When ordered NiSi0.5Ge0.5 [Pmc2_1, orthorhombic] is calculated with GGA-PBEsol, the formation energy is -0.47 eV atom⁻¹.
When the (010) surface of W2Mo [Fmmm] (6.7 Å film) is calculated with GGA-PBE, the electron work function is 4.88 eV.
We ran HSE06@PBE on a two-dimensional crystal of AsPTe3 [C2/m, monoclinic] (2 layers) and found that its electron affinity χ is 3.99 eV.
We ran GGA-PBEsol on an ordered Mg0.5Zn0.5O(010) slab [Cm, monoclinic] (8.2 Å film) and found that its ionisation energy is 5.72 eV.
We ran DFT-LDA on an ordered Ta0.5Nb0.5N(100) slab [Imm2, orthorhombic] (5.8 Å film) (remark: doubtful: it includes the strain energy of another functional's geometry) and found that its surface energy γ is 3.91 J m⁻².
When the (001) surface of bcc Fe [Im-3m] (11.2 Å film) is calculated with GGA-PBEsol (remark: doubtful), the height difference between the highest and lowest nuclei in the film is 9.764 Å.
When a neutral S-on-Se antisite (S_Se) in a sheet of ordered SnSe0.5S1.5 (36-atom cell) is calculated with GGA-PBE, the electron affinity χ is 5.28 eV.
We ran GGA-PBEsol on CoAgAs4 [P2_1/c, monoclinic] and found that its average DOS within approximately ±0.4 eV of the Fermi level is 0.455 states/eV per atom.
We ran PET-OMat-S (machine-learned potential) on HfTiW2O8 [P1, triclinic] and found that its volume per atom is 11.3 Å^3/atom.
When a CoCu(10-10) slab [P-3m1, trigonal] (6.4 Å film) is calculated with MEAM (force field), the surface energy γ is 1.59 J m⁻².
We ran PBE+D4 on a two-dimensional crystal of ordered InTe0.5Se0.5 [R3m, rhombohedral] (1 layer) (remark: doubtful) and found that its electron affinity χ is 4.12 eV.
When TiO2 [P63/mmc] is calculated with GGA-PBEsol, the volume per atom is 24.2 Å^3/atom. As measured, TiO2 (P42/mnm) has a volume of 10.41 Å³/atom (diffraction).
When a neutral Hf self-interstitial (Hf_i) in tetragonal HfO2 (24-atom cell, O-rich) is calculated with GGA-PBEsol (remark: doubtful), the formation enthalpy is 15.18 eV.
When ordered InTe0.5S0.5 [Pmn2_1, orthorhombic] is calculated with GGA-PBE (remark: doubtful: it includes the strain energy of another functional's geometry), the formation energy is -0.37 eV atom⁻¹.
We ran GGA-PBEsol on Sb substituting for Ge (site 2 of 3) in SnGe3 [P-3m1] (1 in 24) (remark: doubtful) and found that its substitution energy is 0.42 eV.
We ran DFT-LDA on an In6PN5(10-10) slab [P31m, trigonal] (5.5 Å film) (remark: doubtful: it includes the strain energy of another functional's geometry) and found that its surface energy γ is 1.49 J m⁻².
When a sheet of In6Se5S [Cm] (2 layers) is calculated with r2SCAN+D3(BJ), the calculated band-gap energy is 1.54 eV.
We ran HSE on a neutral S-on-Se antisite in a sheet of WSSe (36-atom cell) and found that its calculated widest DOS gap near the Fermi level EF is 2.246 eV and its calculated energy of the lowest unoccupied state relative to the highest occupied state is 2.246 eV.
When a neutral Si vacancy (4-fold site) in Si2CGe [P3m1] (36-atom cell) is calculated with GGA-PBE, the average DOS within approximately ±0.4 eV of the Fermi level is 0.159 states/eV per atom.
We ran GGA-PBE on N-site C (C_N) in β-NbNO (12.5% C) and found that its total spin magnetic moment of the cell is 0.984 μ_B and its maximum atom-resolved spin moment is 0.422 μ_B.
When a neutral O vacancy (V_O) (site 5 of 8) in HfZrTi2O8 [Pmm2, orthorhombic] (24-atom cell, from the pure elements) is calculated with r²SCAN, the formation enthalpy is 6.61 eV.
When an ordered Sn0.25Si0.75(110) slab [C2/m, monoclinic] (3.9 Å film, hydrogen-capped) is calculated with PBE0@PBE, the ionisation energy is 6.54 eV.
When a rock-salt SrS(110) slab (16.9 Å film) is calculated with GGA-PBE, the electron affinity χ is 1.99 eV.
We ran PET-OMat-S (machine-learned potential) on a two-dimensional crystal of Al5In3Ga4Te2Se10 and found that its formation energy is -0.57 eV atom⁻¹.
When a neutral P vacancy in zinc-blende InP [F-43m] (32-atom cell) is calculated with DFT-LDA (remark: doubtful), the total spin magnetic moment of the cell is 0.002 μ_B and the maximum atom-resolved spin moment is 0.000 μ_B.
When Sn-site Bi (Bi_Sn) (site 2 of 2) in ordered Sn0.75Ge0.25O2 [Immm, orthorhombic] (1 in 6) is calculated with HSE03, the calculated widest DOS gap near the Fermi level EF is 0.622 eV and the calculated energy of the lowest unoccupied state relative to the highest occupied state is 0.000 eV.
We ran SCAN on a SC16 GaAs(001) slab (10.6 Å film) and found that its electron affinity χ is 4.20 eV. In experiments on GaAs (F-43m), the electron affinity is 4.07 eV (300 K).
When the (11-20) surface of Al2CS [R3m] (8.7 Å film) is calculated with r²SCAN, the surface energy γ is 1.31 J m⁻².
We ran GGA-PBEsol on Y3CdGaS7 [P6_3, hexagonal] and found that its formation energy is -1.56 eV atom⁻¹.
We ran DFT-LDA on a MnNiP(010) slab [Pnma, orthorhombic] (5.2 Å film) and found that its electron work function is 5.02 eV.
We ran PET-OMAD-S (machine-learned potential) on Nb8CN5 [C222, orthorhombic] and found that its compression modulus is 265 GPa.
When Ni2TiO4 [Fd-3m] is calculated with GGA-PBEsol, the formation energy is -1.72 eV atom⁻¹.